Calculated properties

When CuTi6TeSe (P-6, #174) is calculated with PBEsol, the formation energy is -0.52 eV/atom. When a Pd substitutional on Ta (Pd_{Ta}) in Heusler AlCo2Ta (1 out of 8) is calculated with SOGGA11 (remark: doubtful: it includes the strain energy of another functional's geometry), the substitution energy is 0.77 eV. When a Ru substitutional on Ga (Ru_{Ga}) in cubic gallium mononitride (1 out of 16) is calculated with PBEsol, the net spin moment of the cell is 0.926 μB and the largest spin moment on one atom is 0.367 μB. When a neutral S-on-Se antisite (site 3 of 4) in TaPt2S2Se4 (Cm) (27-atom cell, from the pure elements) is calculated with HSE06+D3(BJ) (remark: doubtful: it includes the strain energy of another functional's geometry), the formation energy is -0.09 eV. We ran HSE06 on Y substituting for La (site 2 of 2) in La6RuIr2Rh (R3) (1 in 18) and found that its density of states within about 0.4 eV of the Fermi level is 0.459 states/eV per atom. When a (0001) surface slab of Nb5Ta2 (slab thickness ca. 13 Å, Miller indices {111} referred to the underlying cubic lattice) is calculated with LDA, the work function is 4.13 eV. When TaZrHf2S8 (C2/m, #12) is calculated with r2SCAN+D3(BJ), the volume is 21.6 Å³/atom. When BiLi (P4/mmm, #123) is calculated with r2SCAN, the density of states within about 0.4 eV of the Fermi level is 0.329 states/eV per atom. When a Ga substitutional on Si (Ga_{Si}) in Cu5Si2S7 (P1, #1) (1 out of 4) is calculated with r2SCAN, the substitution energy is 0.05 eV. We ran PET-OMAD-S (machine-learned potential) on a (010) slab of rubidium metavanadate (Pbcm, #57) (17.0 Å thick film) and found that its surface energy is 0.21 J/m2. We ran PBEsol on a neutral O vacancy (next to 1 Bi and 1 Sc) in ScBiO3 (P-1) (30-atom cell) (remark: doubtful) and found that its theoretical widest gap near the Fermi level is 1.058 eV. When a Hg substitutional on Ga (Hg_{Ga}) in Ga2Ti6N (P4/mmm, #123) (1 out of 8) is calculated with LDA, the density of states within about 0.4 eV of the Fermi level is 1.056 states/eV per atom. When a Ca substitutional on Ti (Ca_{Ti}) in cubic strontium titanium trioxide (1 out of 8) is calculated with r2SCAN (remark: doubtful: the cell's symmetry or starting geometry may have kept it from a lower structure), the theoretical widest gap near the Fermi level is 2.158 eV and the theoretical gap between filled and empty levels is 0.000 eV. As measured, undoped SrTiO3 (Pm-3m) has a band gap of 3.1 eV (powder, diffuse reflectance). When a (110) slab of SnNiNb (F-43m, #216) (8.4 Å thick film) is calculated with r2SCAN (remark: doubtful), the density of states within about 0.2 eV of the Fermi level is 0.460 states/eV per atom. We ran PET-MAD-S 1.6 (machine-learned potential) on a neutral Ar interstitial defect (Ar_{i}) in tungstenite (tungsten(IV) sulfide) (P6_3/mmc, #194) (supercell of 24 atoms, under tungsten-rich conditions) (remark: doubtful: it includes the strain energy of another functional's geometry) and found that its formation energy is 3.64 eV. When a (010) slab of Ir5Mo (C2/m, #12) (7.7 Å thick film) is calculated with HSE06, the work function is 5.27 eV.